Computed values

- α-FeF3: r²SCAN+U+rVV10 bulk modulus B0 34 GPa [experiment: bulk modulus = 12 GPa (powder, high-pressure energy-dispersive X-ray diffraction)]
- iron indium gallium oxide Fe6In7GaO21 (Pm, monoclinic): r²SCAN+U shear modulus μ 76 GPa, tensile modulus 200 GPa
- KNaTi2Te4 (P2/c): DFT (r2SCAN) density 4.82 g/cc, energy relative to the most stable decomposition products 22 meV per atom, energy of cohesion 3.55 eV per atom
- FeN (P63mc): DFT (r2SCAN) formation energy from the elements -0.12 eV per atom
- Rb3SeS2 (P-62m, hexagonal): hybrid DFT (HSE06) calculated smallest direct gap 2.36 eV, calculated band gap with SOC 2.02 eV
- cesium oxide Cs2O (Fm-3m, cubic): DFT (r2SCAN) energy difference (rutile type minus reference structure) 7 meV per atom
- VBSeS3 (P-1): r²SCAN+rVV10 (remark: the magnetic order is undecided) net magnetic moment μ 0.24 μ_B/atom
- Ti4ON4 (I4/m): DFT (r2SCAN) bulk modulus B0 251 GPa
- Sc2ZnAl3 (Fmmm), (102) surface: DFT (r2SCAN) surface energy σ 1.33 J/m^2
- indium bismuth selenide In5BiSe (P-1, triclinic): r²SCAN+rVV10 formation energy from the elements -0.17 eV per atom
- NaPdZn (P2/m): DFT (r2SCAN) density 4.96 g/cc, energy relative to the most stable decomposition products 16 meV per atom, energy of cohesion 2.60 eV per atom, D(EF) 0.30 per eV per atom
- scandium nitride Sc7N (P-3m1, trigonal): DFT (r2SCAN) atomic volume 21.4 Å^3/atom